Calculated properties

Mg2ZnP2 in P3m1 was studied in DFT (PBEsol), where its V/N equals 18.0 Å3/atom.

Within optB88-vdW, cubic potassium zinc fluoride (pressurized to 10 GPa) is found to have a V/N of 12.4 Å3/atom. Experimentally, KZnF3 (Pm-3m) at ambient pressure has a volume of 13.29 Å³/atom (diffraction).

Within r2SCAN meta-GGA, CdAgPt2In2 in P-4m2 is found to have a V/N of 21.3 Å3/atom.

Within DFT (PBEsol), inverse perovskite La3InO (+1.5% uniaxial deformation along [110]) is found to have a V/N of 25.3 Å3/atom.

Within r2SCAN meta-GGA, NaLi5O6 in Cm is found to have a harmonic average of the effective mass of holes over crystal directions of 2.983 m0, a highest Γ-point phonon frequency of the simulation cell of 882.7 cm⁻¹ and a mixing energy relative to LiO and NaO in the C2/m structure of 16.99 meV per atom.

Ta5Au in Cmmm was studied in LDA (VWN), where its density of states within about 0.2 eV of the Fermi energy equals 0.898 states/eV per atom.

Within PBE0, Sn3Ge3Se2Te4 in Cm (pressurized to 1.5 GPa) is found to have a calculated bandgap energy of 0.92 eV.

Within DFT (PBEsol), TiCrRu5Ir in Amm2 (pressurized to 4 GPa) (remark: without LO-TO splitting) is found to have a highest Γ-point phonon frequency of 255 cm⁻¹.

TiMoSTe3 in Cm was studied in HSE06 hybrid DFT, where its calculated bandgap energy equals 0.38 eV.

Within LAK, WIrGe in F-43m is found to have a V/N of 17.5 Å3/atom.

LaCo2Ag in P4/mmm was studied in MACE-MPA-0 (machine-learned potential), where its arithmetic mean of the Voigt and Reuss shear moduli equals 39.68 GPa, its Young's modulus (Voigt–Reuss–Hill average) equals 105.0 GPa, its elastic modulus C11 equals 142.7 GPa, its elastic modulus C12 equals 73.19 GPa, its elastic modulus C13 equals 78.80 GPa and its elastic modulus C33 equals 141.1 GPa.

Within DFT (PBEsol), Sn2Se3S in Fmm2 is found to have a calculated bandgap energy of 0.00 eV.

silver aluminum sulfide in R-3m was studied in r2SCAN+D3(BJ)-ATM (remark: without LO-TO splitting), where its highest Γ-point phonon frequency equals 469 cm⁻¹.

Ba3BrCl5 in Amm2 was studied in r2SCAN meta-GGA, where its theoretical density equals 4.040 g/cc, its ⟨d_NN⟩ equals 3.150 Å, its a-axis lattice constant equals 4.695 Å, its unit-cell parameter b equals 14.00 Å, its lattice parameter c equals 8.368 Å and its average distance between Br and its 4 nearest neighbours equals 3.223 Å.

WTaGe2Si2 in Amm2 was studied in r2SCAN meta-GGA, where its density of states within about 0.2 eV of the Fermi energy equals 0.237 states/eV per atom, its intraband plasma frequency ω_p (isotropic average) equals 4.452 eV and its orientation-averaged ρλ product equals 17.53 10⁻¹⁶ Ω m².

Within r2SCAN meta-GGA, Ga4NAs2Sb in I-4 is found to have a V/N of 20.6 Å3/atom.